DFT results

Formula  Symmetry  Case  Theory  Remark  Result  lab value
MoTiH  Amm2  -2.4% biaxial strain in the (001) plane  GGA-PBEsol  -  longest distance from H to its first shell of neighbours 1.817 Å; strain normal to the (001) plane 1.983 %  -
BiAg3  Pm-3m  -  BLYP  -  volume 23 Å³ per atom  -
Al2ScN3  P63mc  +2.25% shear strain between [1-100] and [11-20]  GGA-PBEsol  -  mean distance to the nearest neighbour 1.920 Å; shortest distance from Sc to its first shell of neighbours 2.000 Å; longest distance from Sc to its first shell of neighbours 2.143 Å  -
SnMgO2  P4/nmm  -  GGA-PBEsol  doubtful: it includes the strain energy of another functional's geometry  formation energy -1.8 eV per atom  -
Sn4PbSe5  I4/mmm  +0.75% uniaxial strain along [100]  GGA-PBEsol  -  lattice constant c 29.89 Å; density 6.679 g/cm³; mean distance to the nearest neighbour 2.964 Å; shortest distance from Se to its first shell of neighbours 2.949 Å; longest distance from Se to its first shell of neighbours 3.047 Å; mean transverse strain -0.243 %  -
MnCdTe2  R3m  -1.5% uniaxial strain along [11-20]  GGA-PBE  not the ground state  lattice constant c 22.38 Å; density 5.172 g/cm³; mean distance to the nearest neighbour 2.767 Å; shortest distance from Te to its first shell of neighbours 2.728 Å; longest distance from Te to its first shell of neighbours 2.862 Å; mean transverse strain 0.516 %  -
2H-barium manganite  P63/mmc  -  PBEsol+U  -  volume 14 Å³ per atom  volume 13.54 Å³/atom (diffraction)
TiTaN2  P-6  -  MACE-MPA-0 (machine-learned potential)  -  lowest optical phonon at the zone centre (negative if imaginary) 98.65 cm⁻¹  -
RuNbN2  P-6  -  GGA-PBEsol  -  formation energy -0.5 eV per atom  -
Pb2MgSeTe2  P3m1  at 3 GPa  r2SCAN+D3(BJ)  -  volume 28 Å³ per atom  -
S (sulfur)  P3221  -  B3LYP  -  theoretical band gap 3.2 eV  S (Fddd): band gap 2.6 eV (300 K)
PtIrSi2  Pmn21  -  LAK  -  density of states at the Fermi level 0.120 states/eV per atom  -
SiZrN2  P4/mmm  -  r²SCAN  without LO-TO splitting  highest zone-center phonon frequency 522 cm⁻¹  -
NbTaC2  C2/m  C2/m order  GGA-PBE  -  volume 11 Å³ per atom  -
Pd3CoGeSi3  Pm  -1% biaxial strain in the (001) plane  LDA  -  density of states within about 0.2 eV of the Fermi level 0.280 states/eV per atom; energy relative to the unstrained cell 2.222 meV/atom; mean in-plane stress, positive in tension -2.553 GPa  -
Sn2GeSi  Pmm2  -  PET-OMat-S (machine-learned potential)  -  volume 29 Å³ per atom  -
HfGeSi2O8  I-4m2  -  SevenNet-0 (machine-learned potential)  -  formation energy -2.5 eV per atom  -
SnMg2SiO6  R3  -  GGA-PBEsol  -  formation energy -2.5 eV per atom  -
rock-salt indium arsenide  Fm-3m  -  PET-OMat-S (machine-learned potential)  -  volume 24 Å³ per atom  InAs (F-43m): volume 27.79 Å³/atom (diffraction)
Al4Zn  Ccce  -  LDA (VWN)  doubtful: the k-mesh, or the interpolation on it, may be too coarse  density of states within about 0.2 eV of the Fermi level 0.380 states/eV per atom  -
2H-silicon carbide  -  -1% biaxial strain in the (0001) plane  r²SCAN  -  volume 10 Å³ per atom  unstrained SiC (P63mc): volume 10.34 Å³/atom (diffraction)
Pt3Zn  Pm-3m  on the lattice of Ag3Zn  SevenNet-l3i5 (machine-learned potential)  without LO-TO splitting  highest zone-center phonon frequency 100 cm⁻¹  -
laffittite (HgAgAsS3)  -  -  GGA-PBE  -  formation energy -0.1 eV per atom  -
HInO2  Pmn21  -  GGA-PBEsol  -  static dielectric constant 13  -